Simulation summary

FeSi-type OsSi (space group P213) was studied in MS2, where its average volume per atom equals 13.3 Å³/atom. Experimentally, it has a volume of 13.22 Å³/atom (diffraction).
erbium monosilicide (space group Cmcm) was studied in r2SCAN, where its average volume per atom equals 20.8 Å³/atom. As measured, it has a volume of 20.49 Å³/atom (diffraction).
Within revPBE+D3, PtPb (space group P63/mmc) is found to have an average volume per atom of 21.8 Å³/atom. When PtPb (P63/mmc) is measured, the volume is 21.49 Å³/atom (diffraction).
Within r2SCAN+rVV10, orthorhombic indium vanadate is found to have an average volume per atom of 13.3 Å³/atom. In experiments on InVO4 (Cmcm), the volume is 13.53 Å³/atom (diffraction).